Computed values

- AlIn<sub>5</sub>P<sub>5</sub>As (P3m1), under uniaxial strain of +2.4% in the [1-100] direction: GFN1-xTB (tight binding) V/N 26.0 A^3/atom
- silicon(IV) oxide (I4/mmm), +1% biaxial strain parallel to (001): PBE V/N 18.3 A^3/atom [experiment: unstrained SiO2 (P3221): volume = 12.54 Å³/atom (diffraction)]
- SnCe<sub>2</sub>O<sub>6</sub> (P-3m1): MACE-MPA-0+D3(BJ) (machine-learned potential) isotropic shear modulus μ (Hill approximation) 67.03 GPa, Hill Young's modulus E<sub>H</sub> 179.3 GPa, elastic constant C<sub>11</sub> 264.5 GPa, elastic constant C<sub>12</sub> 128.6 GPa, elastic constant C<sub>13</sub> 157.6 GPa, elastic constant C<sub>33</sub> 241.2 GPa
- HfSn2SiO8 (Pmmm), +1% biaxial strain in the (001) plane: PBE conduction-band effective mass 0.27 mₑ
- BiRbK<sub>2</sub>Cl<sub>6</sub> (Fm-3m), at 4.5 GPa: LAK calculated minimum direct energy gap 4.631 eV
- 2H-CdI2 (P-3m1): PBEsol (remark: doubtful: it includes the strain energy of another functional's geometry) relative energy E<sub>rel</sub> (reference: R-3m structure) 0.19 meV per atom
- ordered Ba<sub>0.5</sub>Sr<sub>0.5</sub>Zr<sub>0.5</sub>Ti<sub>0.5</sub>O<sub>3</sub> (Pmm2), +4.5% biaxial strain parallel to (001): HSEsol calculated minimum direct energy gap 3.975 eV
- BiSrTe<sub>2</sub>F, 2D sheet: PBEsol (remark: doubtful) harmonic mean of the directional hole effective masses 0.117 mₑ
- zinc-blende ZrC (F-43m): RPBE V/N 16.8 A^3/atom [experiment: ZrC (Fm-3m): volume = 12.98 Å³/atom (298 K, diffraction)]
- rock-salt lanthanum monoantimonide: revPBE+D3(BJ)-ATM V/N 33.5 A^3/atom [experiment: volume = 33.93 Å³/atom (diffraction)]
- Au<sub>2</sub>SiP<sub>2</sub> (Cmcm), at 4.5 GPa: PBE average DOS within approximately ±0.2 eV of the Fermi level 0.332 states/eV per atom
- B1 strontium monoselenide: PBEsol+D3(BJ) calculated electronic band gap 1.97 eV [experiment: optical gap = 3.73 eV (NaCl type, 300 K, absorption edge)]
- Ca2Sc2CAs2 (P-6m2), +1.2% uniaxial strain along [0001]: r2SCAN lowest optical phonon frequency at Γ (imaginary shown as negative) 75.85 cm-1
- t-tellurium: PBE lattice parameter a 4.510 Å, unit cell dimension c 5.960 Å, volumetric mass density 6.056 g/cc, average nearest-neighbor distance 2.893 Å [experiment: a = 4.456, c = 5.927 Å (A8, 298 K), density = 6.25 g/cm³ (hexagonal-rhombohedral)]
- In3GaAs4 (Cm): PET-OMat-S (machine-learned potential) ΔE<sub>f</sub> -0.25 eV atom⁻¹
- ordered Sn<sub>0.5</sub>Si<sub>0.5</sub>O<sub>2</sub> (Pmma): rigid-ion Morse (force field) (remark: without LO-TO splitting) highest optical phonon frequency at Γ 1031 cm-1